Simulation summary

According to band alignment in G0W0 (on r²SCAN's bands), the (110) surface of BiGa2S4 [P4/nnc] has an ionisation energy by G0W0 of 6.42 eV and an electron affinity by G0W0 of 2.76 eV. At the HSE06 hybrid DFT level, Ca4SiN4 [P21/c] shows a calculated band gap of 2.46 eV. At the r2SCAN meta-GGA level, FeSb2 [Pnnm] shows a volume of 21.1 Å³/atom. In experiments on it, the volume is 20.94 Å³/atom (diffraction). According to r²SCAN+rVV10, the (111) surface of Cu3SbTe4 [I-42m] has a surface energy of 0.44 J/m2. According to r2SCAN meta-GGA, monoclinic Hf3FeGe3 [C2/m, monoclinic] has a formation energy of -0.60 eV/atom. At the r²SCAN+U level, rhombohedral NiSnO3 [R-3, rhombohedral] shows a density of 6.71 g/cm³ and an energy above competing phases of 52 meV/atom. At the r²SCAN+rVV10 level, monoclinic ordered Mg0.25Zn0.75O [Cm, monoclinic] shows a density of 5.03 g/cm³, an energy above competing phases of 31 meV/atom and a cohesive energy of 4.24 eV/atom. According to a hybrid's calculation of manganese's light (HSE06 ΔSCF on r²SCAN+U's structure, scaled to measurement), orthorhombic CaPtO3 [Cmcm, orthorhombic] has an energy of Mn²⁺'s emission of 2.162 eV.